Simulation summary

1. F15 Mn4 (P1, no. 1): r²SCAN+U formation energy per atom -2.46 eV/atom
2. Ni1 O3 Pt1 (R-3, no. 148): PBE computed minimum direct band gap 1.16 eV
3. Ir5 Ru1 U2 (P4/mmm, no. 123): r2SCAN formation energy per atom -0.65 eV/atom
4. V6GaSi (Pm-3): r2SCAN magnetic moment per atom 0.29 μ_B/atom
5. Cr1 Li3 N4 Sr2 (C2/c, no. 15): r2SCAN formation energy per atom -0.86 eV/atom
6. Ba1 Ge1 O2 (Cc, no. 9): r2SCAN formation energy per atom -2.14 eV/atom
7. K2OsO2Cl4 (I4/mmm): r2SCAN formation energy per atom -1.48 eV/atom
8. Br3 In1 Tl2 (P-3m1, no. 164): DD-RSH-CAM with spin-orbit coupling computed energy by which the lowest direct gap exceeds the band gap with the DD-RSH-CAM functional 0.30 eV
9. Cs1 Mg2 P3 Zn2 (P4/mmm, no. 123): HSE06 with spin-orbit coupling difference between the direct and fundamental band gaps (HSE06+SOC) 0.02 eV, decrease in the HSE06 bandgap on including SOC 0.00 eV
10. CsBi2CuS4 (P-3m1): r²SCAN+rVV10 formation energy per atom -0.59 eV/atom
11. indium(I) iodide (Cmcm, no. 63): PBE volume per atom 39.2 A^3/atom [measured: volume = 37.20 Å³/atom (diffraction)]
12. Be1 Mg3 Se4 (I-42m, no. 121), compare: mixture: LDA volume in the local-density approximation 22.79 A^3/atom, LDA-calculated formation enthalpy ΔH<sub>f</sub> at 0 K -1.103 eV/atom
13. Co1 Li2 O3 (Fddd, no. 70): HSE06 formation energy per atom -1.59 eV/atom
14. Cm2RuSi3 (Fmmm): r2SCAN formation energy per atom -0.68 eV/atom
15. cobalt(III) fluoride (Pbam, no. 55): r²SCAN+U magnetic moment per atom 0.00 μ_B/atom
16. zincblende gallium(III) phosphide (F-43m, no. 216): HSE06 computed minimum direct band gap 2.72 eV, theoretical density 4.09 g/cm3, energy above the lowest-energy combination of other phases -453 meV atom⁻¹ [measured: smallest direct gap = 2.78 eV (298 K, at zone centre), density = 4.1 g/cm³ (zinc blende, direct measurement)]